Compound	Symmetry	System	Theory	Result	measured
ZrWTi2C4	R-3m	+3% equibiaxial strain in (0001)	r2SCAN	atomic volume 11 Å^3/atom	-
PdNi5Al6	C2/m	+0.75% equibiaxial strain in (010)	SCAN	electronic density of states near the Fermi level (within about 0.4 eV) 0.398 states/eV per atom	-
GaAlN2	Pm	-1.5% equibiaxial strain in (100)	PBEsol	strain energy per atom 7.562 meV atom⁻¹; mean in-plane stress (negative in compression) -9.239 GPa	-
CaBaHf2O6	P4/mmm	-	PBE	formation enthalpy -3.3 eV per atom	-
CSi3	P3m1	-	PBEsol	electronic density of states near the Fermi level (within about 0.2 eV) 0.240 states/eV per atom; average Fermi velocity 5.689 10⁵ m/s	-
SrBPF10	P-62m	-	PBEsol	orientationally averaged effective hole mass (harmonic average) 4.871 m_e	-
NbMoTiVO8	Cm	-	LDA	formation enthalpy -2.7 eV per atom	-
FeCoNi2	Pmm2	-1% uniaxial deformation along [001]	MEAM (force field)	atomic volume 11 Å^3/atom	-
ZnSe (zinc selenide)	P4/nmm	+1.5% equibiaxial strain in (001)	PBE+D3(BJ)	atomic volume 22 Å^3/atom	unstrained ZnSe (F-43m): volume 22.76 Å³/atom (diffraction)
GeSi5C6	P3m1	lattice parameters set to SnSi5C6 values	PBEsol	⟨d_NN⟩ 1.931 Å; ⟨d⟩ from the Ge site to its 4 NNs 1.978 Å	-
FeTaP2I2	P-6m2	-	PBE+D3(BJ)	atomic volume 21 Å^3/atom	-
Fe2PtNi	Cmmm	-	PBEsol	electronic density of states near the Fermi level (within about 0.2 eV) 0.626 states/eV per atom; average Fermi velocity 4.246 10⁵ m/s; spin polarisation near the Fermi level -39.26 %; max. atomic spin moment m_s 2.664 Bohr magnetons	-